| crystal | space group | system | functional | cell volume per atom [Å³ per atom] | measured |
|---|---|---|---|---|---|
| KAu5 | P6/mmm | - | LDA | 20.1 | volume 20.75 Å³/atom (diffraction) |
| Mg2OsH6 | Fm-3m | +3% biaxial strain in the (111) plane | PET-OMat-S (machine-learned potential) | 8.6 | - |
| RuNiGeSi | P2$_1$, monoclinic | - | PBEsol | 12.6 | - |
| AlBP2 | P-4m2 | - | PET-OMAD-S (machine-learned potential) | 15.7 | - |
| rock-salt ZnTe | Fm-3m | - | PBEsol | 22.5 | ZnTe (F-43m): volume 28.08 Å³/atom (diffraction) |
| CoFe$_2$O$_4$ (cobalt ferrite) | Fd$\bar{3}$m, cubic | biaxial ε$_∥$ = -1%, (001) plane | PBEsol | 9.2 | - |
| NaPO$_3$ (sodium metaphosphate) | R$\bar{3}$c, rhombohedral | - | LDA | 7.7 | NaPO3 (P21/c): volume 13.00 Å³/atom (diffraction) |
| Li$_2$CdPb | Fm$\bar{3}$m, cubic | - | MACE-MPA-0 (machine-learned potential) | 20.5 | volume 18.71 Å³/atom (diffraction) |